When Cs4PbSnSe6 in Cm (under biaxial strain of +2% in the (001) plane) is calculated with PET-OMat-S (machine-learned potential), the volume is 44.8 Å³ per atom. We ran GW (G0W0@PBE) on cuprite-type Ag2O in Pn-3m (remark: doubtful: the k-mesh, or the interpolation on it, may be too coarse) and found that its calculated band gap is 1.10 eV. As measured, Ag2O (Pn-3m) has a band gap of 1.2 eV. We ran PET-OMAD-S (machine-learned potential) on BaCaPI in Pmm2 and found that its volume is 44.4 Å³ per atom. When Ta4CN in P312 (under biaxial strain of +0.8% in the (11-20) plane) is calculated with PET-MAD-S 1.6 (machine-learned potential), the volume is 13.7 Å³ per atom. We ran PBEsol on willemite-II Si3N4 in I-43d (under biaxial strain of -3% in the (110) plane) and found that its density is 3.615 g/cm³, its mean distance to the nearest neighbour is 1.718 Å, its shortest distance from Si to its first shell of neighbours is 1.714 Å, its longest distance from Si to its first shell of neighbours is 1.741 Å and its strain normal to the (110) plane is 1.727 %. In experiments on unstrained Si3N4 (phase not stated), the density is 3.2 g/cm³ (fiber). We ran GW (G0W0@PBEsol) on ordered LiCl0.5Br0.5 in P3m1 (under biaxial strain of +1% in the (0001) plane) and found that its calculated band gap is 7.76 eV. When Sr2HfPbO6 in Fm-3m is calculated with mBJ (remark: doubtful), the hole mass (harmonic mean over directions) is 1.488 m_e. When Sb2MnO5 in Cmc21 is calculated with PBE+U, the net moment is 0.00 μB per atom. When PbTi2SnO6 in P4mm is calculated with PBEsol (remark: doubtful), the mean electron mass is 0.91 electron masses. We ran HSE06@PBE on HfSn3O8 in Cmmm (at 1.5 GPa) and found that its calculated band gap is 2.51 eV. We ran PBEsol on w-BAs (under biaxial strain of +1.2% in the (0001) plane) (remark: without LO-TO splitting) and found that its top optical phonon is 694 cm⁻¹. As measured, unstrained BAs (zinc blende, F-43m) has a highest zone-centre phonon of 698 cm⁻¹ (single crystal, 294 K, Raman spectroscopy). We ran HSE06@PBE on a sheet of WMo3SSe7 (remark: doubtful) and found that its electron affinity is 3.58 eV. When Zn2AsI in R3m is calculated with vdW-DF-C09, the calculated band gap is 0.50 eV. When AgInBi in Imm2 (+2% axial strain in the [010] direction) is calculated with PBEsol (remark: doubtful), the energy relative to the unstrained cell is 0.830 meV/atom. When PtNi3GeSi3 in Pm (+3% shear, axes [010] and [100]) is calculated with LDA, the mean distance to the nearest neighbour is 2.297 Å, the shortest distance from Pt to its first shell of neighbours is 2.353 Å and the longest distance from Pt to its first shell of neighbours is 2.784 Å. When HfMoC2 in R-3m is calculated with RPBE, the density of states within about 0.2 eV of the Fermi level is 0.313 states/eV per atom and the mean Fermi velocity is 5.141 10⁵ m/s. When In2Ga2AlP5 in R3m (-1.2% biaxial strain in the (0001) plane) is calculated with PBEsol, the mean electron mass is 0.11 electron masses. We ran PBE+D3(BJ) on CoSnH3 in Cmcm (+1.5% axial strain in the [001] direction) and found that its volume is 10.1 Å³ per atom. We ran HSE06 on FeCuIr4Se8 in F-43m (+1% axial strain in the [001] direction) (remark: not the ground state) and found that its net moment is 0.36 μB per atom. We ran PBE on VSi in Cmmm and found that its volume is 13.1 Å³ per atom. We ran EAM (force field) on Pt2CuAl6 in I4/mmm (under biaxial strain of +1.5% in the (001) plane) (remark: without LO-TO splitting) and found that its top optical phonon is 282 cm⁻¹. When Sc2InAl2N5 in Immm is calculated with PW91 (remark: doubtful), the hole mass (harmonic mean over directions) is 0.535 m_e. We ran PW91 on InYSb2N4 in Pmm2 and found that its density of states within about 0.2 eV of the Fermi level is 0.157 states/eV per atom. When Hf3Ru2 in P63/m is calculated with PBE, the energy of formation is -0.21 eV per atom. When ScInYN3 in P-3m1 is calculated with PBE, the volume is 13.1 Å³ per atom. We ran PBEsol on Ta2NbN3 in P3 (-0.8% axial strain in the [11-20] direction) and found that its volume is 11.2 Å³ per atom. When Fe4Co in I4/mmm is calculated with PBEsol, the density of states within about 0.2 eV of the Fermi level is 1.205 states/eV per atom, the spin polarisation near the Fermi level is -34.30 % and the largest spin moment on one atom is 2.437 μB. When wurtzite MgTe in P63mc (under biaxial strain of -3% in the (0001) plane) is calculated with HSE06@PBE, the calculated smallest direct gap is 3.229 eV. When unstrained MgTe (β, wurtzite, P63mc) is measured, the band gap is 3.49 eV (direct). When NbMoRuCo in Pmmm (+1.2% biaxial strain in the (001) plane) is calculated with PBEsol, the volume is 14.1 Å³ per atom. When Ru2CoRh in Pmm2 is calculated with PET-OMat-S (machine-learned potential) (remark: not the ground state), the shear modulus (Hill average) is 131.1 GPa, the Young's modulus (Hill average) is 330.9 GPa, the Poisson's ratio (Hill average) is 0.262, the longitudinal speed of sound in a polycrystal is 5.942 km/s, the transverse speed of sound in a polycrystal is 3.375 km/s and the elastic Debye temperature is 473.5 K. We ran PBE on PtPb in P63/mmc (remark: doubtful) and found that its density is 14.40 g/cm³. When ordered CdS0.5Se0.5 in Cm is calculated with PBE, the hole mass (harmonic mean over directions) is 0.265 m_e.